r²SCAN, of the electrons alone, at long wavelengths run on cubic Rb2KGaF6 finished: refractive index (RI) = 1.430, birefringence = 0.000
r2SCAN run on NaAgSc2S4 (C2/m, monoclinic) finished: density = 3.67 g/cm^3
r2SCAN run on CaRhH3 (P6_3/mmc, hexagonal) finished: E_form = -0.60 eV/atom
r2SCAN run on Lu7HfCu8Si8 (P-3m1, trigonal) finished: total magnetic moment per atom = 0.00 μB per atom
r2SCAN run on Si2N2IBr (Pc, monoclinic) finished: clamped-ion permittivity ε_∞ computed with the r2SCAN functional = 3.81
r2SCAN run on Pt3In2Al (P6/mmm, hexagonal) finished: V/N = 19.6 Å³ per atom
r2SCAN run on Lu2O3 (Pbcn, orthorhombic) finished: density = 10.05 g/cm^3, energy relative to competing phases = 63 meV/atom, energy of cohesion = 7.23 eV/atom [measured: Lu2O3 (cubic, Ia-3): density 9.41 g/cm³ (298 K)]
r²SCAN, for the best-conducting or the mean polarisation run on Sc2ZrTe3 (P6_3/mmc, hexagonal) finished: lowest plasmon excitation energy (polarization-averaged or polarized along the best-conducting direction) = 17.50 eV
r²SCAN+rVV10, for the best-conducting or the mean polarisation run on Y2BiO2 (I4/mmm) finished: lowest plasmon excitation energy (polarization-averaged or polarized along the best-conducting direction) = 2.32 eV
HSE06 run on KPO3 (Pnma, orthorhombic) finished: calculated band gap = 6.80 eV
r2SCAN run on RhPdBe2 (P4/mmm, tetragonal) finished: minimum over directions of the r2SCAN phonon-limited resistivity ρ at 300 K = 4.65 micro-ohm cm, maximum-to-minimum directional resistivity ratio from the r²SCAN functional = 1.04, electrical resistivity due to phonon scattering at 77 K, calculated with Ziman's formula and the r2SCAN functional = 0.50 micro-ohm cm, r2SCAN phonon-limited TCR at 300 K = 0.42 % per K, Drude mean free time of electrons at 300 K from the r2SCAN functional = 23.9 fs, unscreened plasma frequency ω_p from the r²SCAN functional = 6.56 eV
HSE06 run on LaF3 (P63cm) finished: calculated min. direct gap = 9.78 eV [measured: LaF3 (P-3c1): band gap 9.7 eV]
r²SCAN, at 0 K, by one route run on NaLuGeS4 (P21) finished: spontaneous polarization P_s = 3.2 μC cm⁻²
r²SCAN, static, by perturbation theory run on AgBiTi2O6 (R3, rhombohedral) finished: static powder SHG coefficient = 15.72 pm/V, static second-harmonic d coefficient for like polarizations in the most favorable direction = 28.00 pm/V
r²SCAN+rVV10 run on SrO2 (Pnma, orthorhombic) finished: V/N = 14.8 Å³ per atom [measured: SrO2 (I4/mmm): volume 13.76 Å³/atom (diffraction)]
r2SCAN run on LiPt4In4 (R-3m, rhombohedral) finished: V/N = 18.2 Å³ per atom